| formula | symmetry | case | functional | result | measured |
|---|---|---|---|---|---|
| MoNbS2Se2 | P-6m2, hexagonal | P_Se, substitution level 1/8 | PBE+D3(BJ) | unit cell dimension a 3.267 Å; lattice constant c 12.34 Å; average distance from the dopant site to its 3 nearest neighbors 2.425 Å; change in cell volume per atom -0.634 % | - |
| ZrSiS | Cmme, orthorhombic | O_S, +1.6% biaxial strain in the (110) plane, 1/8 doping | PBEsol | unit cell dimension a 4.881 Å; b 5.050 Å; lattice constant c 8.170 Å; average distance from the dopant site to its 5 nearest neighbors 2.566 Å; change in cell volume per atom -1.309 % | - |
| CrCo2Al | Fm-3m | - | PBEsol | unit cell dimension a 5.637 Å | a = 5.727 Å |
| Ti3NbC2 | Imm2, orthorhombic | - | r²SCAN | unit cell dimension a 6.105 Å; b 6.130 Å; lattice constant c 8.658 Å | - |
| ordered Mg0.25Zn0.75S0.75Te0.25 | P3m1, trigonal | Sb_Te, substitution level 1/4 | PBEsol | unit cell dimension a 3.941 Å; lattice constant c 13.10 Å; average distance from the dopant site to its 4 nearest neighbors 2.539 Å; change in cell volume per atom -0.504 % | - |
| YSc4InN6 | Cm, monoclinic | Sn_Sc (site 3 of 4), substitution level 1/8 | r²SCAN | unit cell dimension a 16.86 Å; b 3.256 Å; lattice constant c 5.652 Å; average distance from the dopant site to its 6 nearest neighbors 2.270 Å; change in cell volume per atom 0.434 % | - |
| V2O5 | Pnma, orthorhombic | Cl_O (site 2 of 4), substitution level 1/20 | PBE | unit cell dimension a 8.363 Å; b 6.514 Å; lattice constant c 7.868 Å; mean distance between the dopant and the closest atom 2.218 Å; change in cell volume per atom -1.313 % | - |
| PbS2 | I4/mcm, tetragonal | Br_S, substitution level 1/16 | PBEsol | unit cell dimension a 6.133 Å; lattice constant c 7.444 Å; mean distance between the dopant and the closest atom 2.786 Å; change in cell volume per atom 1.998 % | - |
| Ti3NbN4 | P4/mmm, tetragonal | - | PBE | unit cell dimension a 3.040 Å; lattice constant c 8.589 Å | - |
| rhodochrosite (MnCO3) | R-3c, rhombohedral | Cu_Mn, substitution level 1/8 | PBE | unit cell dimension a 4.787 Å; lattice constant c 15.67 Å; average distance from the dopant site to its 6 nearest neighbors 2.210 Å; change in cell volume per atom -1.315 % | - |
| Hg2PBr | R3m | - | PBEsol | unit cell dimension a 4.312 Å; lattice constant c 21.92 Å; ρ 7.230 g/cc; average nearest-neighbor distance 2.563 Å; minimum interatomic distance 2.433 Å | - |
| MgH2MoO5 | P-1, triclinic | - | PBEsol | unit cell dimension a 5.652 Å; b 5.777 Å; lattice constant c 6.895 Å | a = 5.662, b = 5.861, c = 6.869 Å (diffraction, on the paper's own axes) |
| MgTiCo6C2 | P4/mmm | - | PBEsol | unit cell dimension a 3.710 Å; lattice constant c 7.456 Å | - |
| Zr4CN3 | R-3m, rhombohedral | S_N (site 1 of 2), 8.33% S doping | PBE | unit cell dimension a 3.304 Å; lattice constant c 32.44 Å; average distance from the dopant site to its 6 nearest neighbors 2.509 Å; change in cell volume per atom 2.909 % | - |
| Sc2O3 | R-3c, rhombohedral | - | PBE | unit cell dimension a 5.361 Å; lattice constant c 14.33 Å; ρ 3.853 g/cc; average nearest-neighbor distance 2.074 Å; average distance from Sc to its 6 nearest neighbors 2.143 Å | Sc2O3 (Ia-3): density 3.864 g/cm³ (powder, given as specific gravity) |
| Si | - | P_Si, 1.85% P doping | PBEsol | unit cell dimension a 5.428 Å; average distance from the dopant site to its 4 nearest neighbors 2.350 Å; change in cell volume per atom -0.422 % | - |
| Al4As3Sb | Pmm2 | - | r²SCAN | unit cell dimension a 4.104 Å; b 8.218 Å; lattice constant c 5.791 Å | - |
| MnReS4 | P-1, triclinic | - | PBE+D3(BJ) | unit cell dimension a 6.174 Å; b 6.216 Å; lattice constant c 6.332 Å; ρ 6.075 g/cc; average nearest-neighbor distance 2.284 Å; average layer-to-layer distance 5.870 Å | - |
| YScInN3 | - | (010)-oriented film, with a thickness of about 7 Å, orientation given in the ordered crystal's own axes | PBE | unit cell dimension a 3.343 Å; b 9.933 Å; average nearest-neighbor distance 2.295 Å; vertical height h between the lowest and highest atoms 4.722 Å | - |
| ordered Mg0.5Zn0.5Te | P3m1, trigonal | - | PBEsol | unit cell dimension a 4.400 Å; lattice constant c 7.302 Å; ρ 4.677 g/cc; average nearest-neighbor distance 2.672 Å; minimum interatomic distance 2.635 Å | - |
| ordered Hf0.5Ti0.5Si | Pmn21, orthorhombic | - | PBEsol | unit cell dimension a 3.687 Å; b 6.641 Å; lattice constant c 5.098 Å | - |
| SnGeSi | P3m1, trigonal | Bi_Ge (next to 3 Ge and 1 Si), substitution level 1/12 | r²SCAN | unit cell dimension a 4.216 Å; lattice constant c 20.48 Å; average distance from the dopant site to its 4 nearest neighbors 2.759 Å; change in cell volume per atom 2.060 % | - |
| ordered PbZr0.5Ti0.5O3 | P4mm, tetragonal | - | PBEsol | unit cell dimension a 5.634 Å; lattice constant c 4.263 Å | - |
| CdHg2Te3 | C2, monoclinic | Bi_Te (2-fold site), 8.33% Bi doping | PBEsol | unit cell dimension a 7.740 Å; b 4.546 Å; lattice constant c 10.21 Å; average distance from the dopant site to its 2 nearest neighbors 2.799 Å; change in cell volume per atom 0.067 % | - |